monoclinic RbH2PO4 (P21/c): theory against experiment

Volume. Experiment gives 13.69 Å³/atom (diffraction). Calculations give 13.31 Å³/atom with r2SCAN, 14.18 Å³/atom with PBE and 14.2 Å³/atom with MACE-MPA-0 (machine-learned potential).